crystal  space group  system  theory  remark  result  expt.
(101) In4AgAu surface  P4/mmm  11.3 Å film  HSE  -  density of electronic states g(E) within roughly 0.2 eV on either side of the Fermi level 0.419 states/eV per atom  -
brownmillerite In2Ba2O5  -  -  DFT-LDA  -  theoretical maximum gap around the Fermi energy 0.991 eV; theoretical energy gap between occupied and unoccupied states 0.991 eV  optical gap = 2.94 eV (at an unstated temperature, by diffuse reflectance spectroscopy, on a polycrystal)
(11-20) Y4SnC2Bi surface  P-6m2  7.2 Å film  r²SCAN  -  density of electronic states g(E) within roughly 0.2 eV on either side of the Fermi level 0.304 states/eV per atom  -
Hf2S  P63/mmc  point defect Pd_Hf, 6.25% Pd  r2SCAN+SOC  -  density of electronic states g(E) within roughly 0.4 eV on either side of the Fermi level 0.428 states/eV per atom  -
GaZr3Hf3Sb2  P-62m  -  r²SCAN  -  formation enthalpy -0.70 eV/atom  -
TiAu2  I4/mmm  Mg substituting for Au, 25% Mg  HSE  doubtful: the cells may differ in a second way, such as a distortion that only some of them made, so their differences needn't come from the stated change  density of electronic states g(E) within roughly 0.4 eV on either side of the Fermi level 0.290 states/eV per atom; spin polarization near the Fermi level 28.36 %; cell spin magnetic moment 2.131 Bohr magnetons; max. atomic spin moment m_s 1.255 Bohr magnetons  -
CoTiP  Pnma  -  HISS  -  theoretical band gap 0.00 eV  -
Mg4YPt5  P4/mmm  (101) surface, 9.8 Å film  r2SCAN+SOC  doubtful: it includes the strain energy of another functional's geometry  surface energy γ 1.61 J/m2  -
NbTaO5  Pm  neutral point defect V_Ta, 28-atom cell  HSE03  -  theoretical energy gap between occupied and unoccupied states 0.185 eV; cell spin magnetic moment 5 Bohr magnetons; max. atomic spin moment m_s 0.916 Bohr magnetons  -
CrP  -  (100) surface slab, about 9 Å thick, with Mo for the outermost Cr  DFT-LDA  -  work function Φ 5.19 eV  -
Ge7Si5C2  R3m  -  GGA-PBEsol  -  B_0 90 GPa  -
(110) CrMo2W surface  P4mm  6.5 Å film  HSE  doubtful: it includes the strain energy of another functional's geometry  surface energy γ 3.51 J/m2  -